Calculations on Li2MgSnSe2Te2 in C2 with LDA yield an atomic volume of 27.4 Å³/atom. Calculations on V3Re in P4/mmm with PET-OMat-S (machine-learned potential) yield an atomic volume of 13.7 Å³/atom. Measurements on Ba2PbO4 (I4/mmm) find a volume of 17.44 Å³/atom (diffraction). Calculations on Ba2PbO4 in Pbam with r²SCAN-L yield an atomic volume of 18.0 Å³/atom. With PET-MAD-S 1.6 (machine-learned potential), we obtain for RhCu2Ga in P4/mmm an atomic volume of 12.6 Å³/atom. With r²SCAN+D3(BJ)-ATM, we obtain for Cu2ZnIn2Se5 in Cm an atomic volume of 23.9 Å³/atom. Calculations on BeCdSn2Bi4 in I-4 with r2SCAN yield an atomic volume of 34.4 Å³/atom. With vdW-DF, we obtain for BaLiCuSi in R3m an atomic volume of 23.7 Å³/atom. In experiments on TeO2 (P41212), the volume is 14.70 Å³/atom (diffraction). Calculations on TeO2 in Fdd2 with PBEsol (remark: doubtful: it relaxed to a cell whose proportions differ from the given one's by over 8%) yield an atomic volume of 15.4 Å³/atom. Calculations on ordered TaW0.5Mo0.5 in P4mm with PET-MAD-S 1.6 (machine-learned potential) yield an atomic volume of 16.9 Å³/atom. Calculations on In2Al2SbAs3 in P-4m2 (uniaxial strain ε = -1.5% along [001]) with vdW-DF3-opt2 yield an atomic volume of 27.2 Å³/atom. Calculations on YScGe2 in Pm with AM05 yield an atomic volume of 20.5 Å³/atom. With PBEsol, we obtain for SrCuO2 in Cmcm ((010) in-plane biaxial strain of -1%) an atomic volume of 13.8 Å³/atom. When MgInBr3 (Pnma) is measured, the volume is 28.69 Å³/atom (diffraction). With SevenNet-0 (machine-learned potential), we obtain for MgInBr3 in Pm-3m an atomic volume of 30.4 Å³/atom. Calculations on Pt7Au in Fm-3m with HSE06 yield an atomic volume of 15.4 Å³/atom. In the lab, Ag (P63/mmc) shows a volume of 17.81 Å³/atom (diffraction). Calculations on hcp Ag in P63/mmc with SCC-DFTB (tight binding) yield an atomic volume of 19.3 Å³/atom. Calculations on Rb2Na2MgZn3As4 in Fmm2 (pressure: 3 GPa) with BEEF-vdW yield an atomic volume of 23.7 Å³/atom.